In experiments on BaSe2 (C2/c), the volume is 33.10 Å³/atom (diffraction). When BaSe2 (#139) is calculated with r2SCAN+rVV10, the cell volume per atom is 32 Å³/atom.
Experimentally, BiFeO3 (R3c) has a volume of 12.48 Å³/atom (diffraction). When rhombohedral BiFeO3 (R3c) is calculated with r2SCAN+U, the cell volume per atom is 13 Å³/atom.
When a configurationally random alloy of Zr2InN0.5C0.5 (#194) is calculated with r2SCAN meta-GGA, the cell volume per atom is 18 Å³/atom.
When ordered Zr0.25Ti0.75Te2 (#166) is calculated with r2SCAN+rVV10, the cell volume per atom is 29 Å³/atom.